LDA+U gives rutile TiO₂ (P4₂/mnm) a volume of 10.3 Å³/atom. Measurements on it find a volume of 10.41 Å³/atom (diffraction).
PET-OMat-S (machine-learned potential) predicts that WSiC₂ (P6₃mc) has a volume of 11.7 Å³/atom.
LDA predicts that MoSSe (P63mc) has a volume of 18.2 Å³/atom.
PBEsol gives body-centered cubic Nb a volume of 17.7 Å³/atom. As measured, it has a volume of 17.98 Å³/atom (diffraction).
PBEsol predicts that ScN (Fm-3m) (16 GPa) has a volume of 10.4 Å³/atom. Experiment gives ScN (Fm-3m) at ambient pressure a volume of 11.39 Å³/atom (diffraction).
r2SCAN predicts that wurtzite CdSe (Cmc2₁ starting structure) has a volume of 28.9 Å³/atom. Measurements on CdSe (P63mc) find a volume of 28.05 Å³/atom (diffraction).
PBEsol predicts that Sr2HfZrO6 (P4/mmm) has a volume of 14.0 Å³/atom.
PBE+D3(BJ) predicts that CaH₂ (P4₂/nmc) (16 GPa) has a volume of 10.2 Å³/atom. Experimentally, CaH2 (Pnma) at ambient pressure has a volume of 12.25 Å³/atom (150 K, diffraction).